Computed values

formula  symmetry  system  theory  remark  result  observed
Na4MgSi2Se6  C2, no. 5  -2% uniaxial strain along [100]  r2SCAN  -  electron effective mass m* 0.75 m_0  -
HfTi2Pt4Sb4  Aem2, no. 39  -  PBEsol  doubtful: it relaxed to a cell whose proportions differ from the given one's by over 8%  volume 21.5 Å³/atom  -
ZnSc2SnO6  R3  -  HSE06  -  calculated direct band gap 4.870 eV; median energy of optical excitations 10.28 eV  -
CaAgAs  P-62m, no. 189  -  WC  -  volume 20.9 Å³/atom  volume 21.32 Å³/atom (diffraction)